How well do first-principles methods describe Cs2S2O6 (P63mc)?

Volume. Calculations give 20.37 Å³/atom with r²SCAN, 19.22 Å³/atom with r2SCAN+rVV10 and 22.58 Å³/atom with GGA-PBE. Measurements give 20.19 Å³/atom (diffraction).

Debye temperature. Calculations give 187 K with r²SCAN. In the lab it is 180.2 K (hexagonal, 293 K, from elastic constants, Hill average of room-temperature constants).